InMgLiO₃(010) surface (Imm2), 6.4 Å film
functional: hybrid DFT (HSE06)
computed lowest direct band-gap energy E_dir: 3.665 eV

La4SSe5 (Immm), (100) surface, 8.6 Å film
functional: hybrid DFT (HSE06)
computed lowest direct band-gap energy E_dir: 2.419 eV

TiCl2 (R3m), sheet, 1 layer
functional: r2SCAN+D3(BJ)
computed lowest direct band-gap energy E_dir: 1.294 eV

ScBN2 (P3m1)
functional: DFT (LDA)
computed lowest direct band-gap energy E_dir: 2.053 eV

SnSrS₂(100) surface (P2₁/m), 8.4 Å film
functional: HISS
computed lowest direct band-gap energy E_dir: 2.189 eV

PbSbO₂I (Cmcm)
functional: hybrid DFT (HSE06)
computed lowest direct band-gap energy E_dir: 2.700 eV
observed: PbSbO2I (alloy, I4/mmm): band gap 2.48 eV (UV/Vis diffuse reflectance)

NbCa₂N₃(001) surface (C2/c), 10.5 Å film
functional: hybrid DFT (HSE06)
computed lowest direct band-gap energy E_dir: 2.620 eV

MgPbSnSe3 (P3m1), (11-20) surface, 6.2 Å film
functional: HSEsol
computed lowest direct band-gap energy E_dir: 1.012 eV